First-principles data

- tetragonal Re1 Ta2 W2 (space group I4mm): PET-OMAD-S (machine-learned potential) shear modulus (Hill average) 99.85 GPa, Young's modulus (Hill average) 265.3 GPa, elastic constant C11 386.9 GPa, elastic constant C12 200.7 GPa, elastic constant C13 189.9 GPa, elastic constant C33 382.6 GPa
- Mg3ZnHg2O6 (space group Pm): DFT-PBEsol volume 12 Å³/atom
- rhombohedral Cd2 Hg3 Te5 (space group R3m), -1% (0001) biaxial strain: HISS calculated smallest direct gap 0.763 eV, energy relative to the unstrained cell 1.832 meV/atom, mean in-plane stress, positive in tension -0.853 GPa
- CuAu-ordered CuInS2 (space group P-4m2): DFT (r2SCAN) energy of formation -0.6 eV/atom; vs measured: CuInS2 (I-42d): formation enthalpy = -221.7 kJ/mol
- cubic Co1 Fe1 Mo1 Pb1 (space group F-43m), with the lattice vectors of CrFeCoPb: DFT-PBEsol lowest optical phonon at the zone centre (negative if imaginary) 164.5 cm⁻¹
- TaAgCo4 (space group F-43m): PBEsol+DMFT largest lasting moment of a d shell in the paramagnet 0.415 μB, largest instantaneous moment of a d shell 1.487 μB, mass enhancement of the quasiparticles 1.691
- monoclinic CH₂ClF (space group P2₁), P = 2 GPa: HSE06+D3 calculated smallest direct gap 8.118 eV
- orthorhombic Ge1 Hf1 Ni1 (space group Pnma): PBEsol+DMFT calculated band gap 0.0 eV